{"compound": "C3Ge2Si4Sn", "space_group": "Cm", "system": "neutral lithium interstitial defect (Li_i), 30-atom cell, chemical potentials of the pure elements", "method": "PET-OMat-S (machine-learned potential)", "defect formation energy [eV]": 0.70}
{"compound": "Al3As5In2", "space_group": "Imm2", "system": "(1 0 0) surface plane, 6.2 Å thick film", "method": "PBE0@PBE", "calculated band gap [eV]": 1.55}
{"compound": "GaInSeTe", "space_group": "Cm", "system": "free-standing 2D crystal, 1L", "method": "PET-OMat-S+D3(BJ) (machine-learned potential)", "energy of formation [eV/atom]": -0.31}
{"compound": "PbSe", "space_group": "Cmcm", "measured": "PbSe (rocksalt, Fm-3m): smallest direct gap = 0.29 eV (300 K, direct)", "method": "HSE06@PBE", "calculated smallest direct gap [eV]": 1.171}
{"compound": "AlAs2In", "space_group": "P3m1", "method": "PET-OMat-S (machine-learned potential)", "energy of formation [eV/atom]": -0.33}
{"compound": "GeSiN2O", "space_group": "Cm", "method": "DFT (PBE)", "volume [Å³/atom]": 13.1}
{"compound": "β-InSe", "system": "free-standing 2D crystal, 2-layer stack", "measured": "InSe (layered, R3m): electron affinity = 4.45 eV (few layers)", "method": "r²SCAN+rVV10", "electron affinity [eV]": 4.43}
{"compound": "CHf2N2Zr", "space_group": "Imm2", "system": "(0 1 0) surface plane, 6.8 Å thick film", "method": "DFT (PBEsol)", "density of states within about 0.2 eV of the Fermi level [states/eV per atom]": 0.248}
{"compound": "Mo2S6W", "space_group": "Cm", "method": "SevenNet-l3i5+D3(BJ) (machine-learned potential)", "volume [Å³/atom]": 17.3}
{"compound": "Hf3S3SeTe2", "system": "free-standing 2D crystal", "method": "DFT (PBEsol)", "calculated band gap [eV]": 0.23}
{"compound": "InGaSSe", "space_group": "R3m", "method": "DFT-LDA", "elastic constant C13 [GPa]": 14.10, "elastic constant C33 [GPa]": 36.44, "elastic constant C44 [GPa]": 12.16}
{"compound": "GeMg4Si", "space_group": "R-3m", "system": "+1.6% biaxial epitaxial strain on (0001), i.e. {111} referred to the cubic parent cell", "method": "r2SCAN meta-GGA", "calculated widest gap near the Fermi level [eV]": 0.355, "calculated gap between filled and empty levels [eV]": 0.355}
{"compound": "CGeSi2", "space_group": "P3m1", "system": "neutral antisite silicon on the germanium sublattice (SiGe) (site 1 of 2), 32-atom cell, chemical potentials of the pure elements", "method": "DFT-LDA", "remark": "doubtful: it includes the strain energy of another functional's geometry", "defect formation energy [eV]": -0.30}
{"compound": "CdHgS4Zn2", "space_group": "Cm", "system": "(0 1 0) surface plane, 5.9 Å thick film", "method": "r2SCAN meta-GGA", "electron affinity [eV]": 3.83}
{"compound": "Na2CdSi", "space_group": "F-43m", "system": "(110) surface, 7.4 Å film", "method": "DFT (PBE)", "work function [eV]": 2.60}
{"compound": "Hf3Ge3N8", "space_group": "R3", "method": "DFT (PBE)", "lattice constant a [Å]": 10.12, "lattice constant c [Å]": 6.447}
{"compound": "CsCl-type CoSi", "space_group": "Pm-3m", "system": "(1 1 0) surface plane, 9.8 Å thick film", "method": "r2SCAN meta-GGA", "net moment [μB/atom]": 0.37}
{"compound": "L12 Au3Pd", "space_group": "Pm-3m", "method": "DFT (PBEsol)", "volume [Å³/atom]": 16.3}
{"compound": "LiNa7Se4", "space_group": "P-43m", "method": "r²SCAN+D3(BJ)", "energy of formation [eV/atom]": -1.29}
{"compound": "Hf5N6Zr", "space_group": "C2/m", "method": "PET-OMAD-S (machine-learned potential)", "remark": "without LO-TO splitting", "top optical phonon [cm-1]": 569}
{"compound": "TiMoSi2", "space_group": "P21/m", "method": "vdW-DF-cx", "density of states within about 0.2 eV of the Fermi level [states/eV per atom]": 0.554}
{"compound": "BrCdS2Sb", "space_group": "C2/m", "system": "(0 1 0) surface plane, 3.9 Å thick film", "method": "DFT (PBEsol)", "mean distance to the nearest neighbour [Å]": 2.514, "distance between the film's outermost nuclei [Å]": 2.974, "shortest distance between two atoms [Å]": 2.444}
{"compound": "Al3InN6Sc2", "space_group": "P3m1", "method": "DFT-LDA", "remark": "doubtful: it includes the strain energy of another functional's geometry", "energy of mixing from InAlN2 and ScAlN2 in the P3m1 structure [meV/atom]": 16.05}
{"compound": "CaO8Ta2Zr", "space_group": "C2", "system": "neutral tantalum-site vacancy (VTa) (site 2 of 2), simulation box of 24 atoms", "method": "DFT (PBEsol)", "remark": "doubtful", "net spin moment of the cell [μB]": 5, "largest spin moment on one atom [μB]": 0.870}
{"compound": "molybdenite (MoS2)", "space_group": "P63/mmc", "system": "neutral sulfur-site vacancy (VS), 24-atom supercell, S-rich conditions", "method": "rev-vdW-DF2", "defect formation energy [eV]": 3.25}
{"compound": "O1-NiO2", "system": "free-standing 2D crystal, 2-layer stack", "method": "HSEsol", "calculated band gap [eV]": 2.53}
{"compound": "PtSi2Zr", "space_group": "Pmn21", "method": "DFT (PBE)", "energy of formation [eV/atom]": -0.71}
{"compound": "sphalerite-type CdSe", "system": "(1 1 0) surface plane, 12.9 Å thick film", "measured": "CdSe (P63mc): electron affinity = 4.87 eV (photoemission ionisation energy minus band gap)", "method": "HSE06 hybrid DFT", "electron affinity [eV]": 4.14}
{"compound": "CrB-type BNi", "system": "neutral nickel-site vacancy (VNi), simulation box of 24 atoms", "method": "DFT (PBE)", "mean outward shift of the defect site's first shell of neighbours [Å]": -0.005, "largest shift of a host atom [Å]": 0.092}
{"compound": "MnP", "space_group": "Pnma", "system": "(1 0 0) surface plane, 10.3 Å thick film", "method": "DFT (PBEsol)", "work function [eV]": 4.90}
{"compound": "AsBi2Ga3", "space_group": "Imm2", "system": "(0 1 0) surface plane, 6.5 Å thick film", "method": "PBE+D4", "work function [eV]": 4.34}
{"compound": "L12 TiPd3", "space_group": "Pm-3m", "system": "Hf substituting for Ti, 1 in 8", "method": "PET-OMat-S (machine-learned potential)", "substitution energy [eV]": -0.86}